Compound & Space group & Case & Functional & Remark & Theoretical VBM–CBM gap [eV] & experiment \\
\hline
wolframite-type scandium tantalate & P2/c, No. 13 & - & r2SCAN & - & 4.66 & - \\
CaSrSbI & P4/mmm, No. 123 & (110)-oriented surface, 6.6-Å-thick slab & WC & - & 0.80 & - \\
LiBSe2 & P3m1 & (11-20) surface, 3.5 Å film & PBE+D3(BJ) & - & 2.29 & - \\
MoGeSi & Cmcm, No. 63 & (001)-oriented surface, 7.0-Å-thick slab & PBE & - & 0.00 & - \\
ordered In$_{0.5}$Ga$_{0.5}$S & R3m, No. 160 & two-dimensional (2D) nanosheet, 3L & HSE06@PBE & - & 1.83 & - \\
3R-zirconium dichloride & - & two-dimensional (2D) nanosheet, 2L & PBE+rVV10L & - & 0.87 & - \\
BiZnK & P4/nmm, No. 129 & - & rVV10 & - & 0.00 & - \\
Sn$_{2}$Pb$_{3}$S$_{4}$Se & R3m, No. 160 & - & WC & doubtful: the gap is so narrow that the bands may be crossed or inverted & 0.10 & - \\
SiS$_{2}$ (silicon disulfide) & P4$_{2}$/nmc, No. 137 & - & HSE06@PBE & - & 2.62 & - \\
YNbO4 & P21 & (100) surface, 5.2 Å film & PBE & - & 2.78 & bulk YNbO4 (C2/c): optical gap 4.1 eV (absorbance spectrum) \\
HgCd$_{2}$SSe$_{2}$ & Imm2, No. 44 & (100)-oriented surface, 8.5-Å-thick slab & HSE06@PBE & - & 1.89 & - \\
rock salt yttrium nitride & Fm$\bar{3}$m, No. 225 & - & PBEsol & doubtful: the gap is so narrow that the bands may be crossed or inverted & 0.07 & band gap 1.5 eV \\
CdSnO$_{3}$ (cadmium metastannate) & - & (0001)-oriented slab, around 15 Å in thickness, indices relative to the ordered structure's axes, outermost Cd exchanged for Mg & HSE06@PBE & - & 3.30 & - \\
SnHg$_{4}$GeSe$_{8}$ & C2, No. 5 & - & HSE06 & - & 1.07 & - \\
CrNaSe$_{2}$ & - & (11$\bar{2}$0)-oriented slab, ~8 Å thick, indexed on the ordered crystal's axes & HSE06 & - & 1.09 & - \\
In2Ga3P2As3 & Imm2 & - & LDA & doubtful: the gap is so narrow that the bands may be crossed or inverted & 0.11 & - \\
Cs$_{2}$HfCl$_{6}$ (cesium hafnium chloride) & Fm$\bar{3}$m, No. 225 & - & r2SCAN & - & 4.66 & optical gap 5.6 eV (powder, photoluminescence excitation maximum of the intrinsic 375 nm emission) \\
TiP-type zirconium monoarsenide & - & - & LDA & - & 0.00 & band gap 0 eV (metallic, no gap) \\
BaSrTi$_{2}$O$_{6}$ (BST50) & Imm2, No. 44 & - & r2SCAN0 & - & 4.63 & Ba0.5Sr0.5TiO3 (alloy, Pm-3m): optical gap 3.05 eV (film, spin-coated at 5500 rpm on Si, annealed at 850 C, Tauc plot from reflectance) \\
rock salt barium sulfide & - & (110)-oriented surface, 20.2-Å-thick slab & PBE & - & 1.64 & bulk BaS (rock salt, Fm-3m): band gap 3.78 eV (indirect) \\
10H-lead iodide & P3m1, No. 156 & two-dimensional (2D) nanosheet, 2L & HSE06@PBE & - & 3.11 & PbI2 (R-3m): band gap 2.8 eV (film, 2 layers, scanning tunnelling spectroscopy) \\
chalcopyrite LiInTe2 & I-42d & - & PBE & - & 1.41 & band gap 1.46 eV (chalcopyrite) \\
3R-Nb$_{2}$CS$_{2}$ & - & two-dimensional (2D) nanosheet, 2L & rev-vdW-DF2 & - & 0.00 & bulk Nb2CS2 (MXene): band gap 0 eV (a metal, no gap) \\
ordered SnS$_{1.5}$Se$_{0.5}$ & P2$_{1}$/m, No. 11 & - & LDA & - & 0.82 & - \\
MgAgSb & F-43m & (110) surface, 9.2 Å film & r2SCAN & - & 0.00 & bulk MgAgSb (I-4c2): band gap 0.16 eV (estimate from experiment) \\
ordered AlP$_{0.6}$As$_{0.4}$ & Imm2, No. 44 & - & PBEsol & - & 1.31 & - \\
wurtzite InP & P63mc & (11-20) surface, 8.3 Å film & PBE & - & 1.50 & InP (P63mc): band gap 1.42 eV (nanostructure, 300 K, photoluminescence) \\
Sb6STe8 & C2/m & sheet, 2 layers & PBE+D3(BJ) & - & 0.43 & - \\
SrZrO$_{3}$ (strontium zirconate) & Pnma, No. 62 & - & PBE & - & 3.82 & - \\
NbTaLiNaO$_{6}$ & C2, No. 5 & - & revPBE & - & 4.00 & - \\
wurtzite MgO & P63mc & (10-10) surface, 8.6 Å film & HSE06@PBE & - & 4.38 & bulk MgO (Fm-3m): band gap 7.77 eV (reflectance) \\
β-platinum(II) iodide & - & - & HSE06 & - & 1.88 & - \\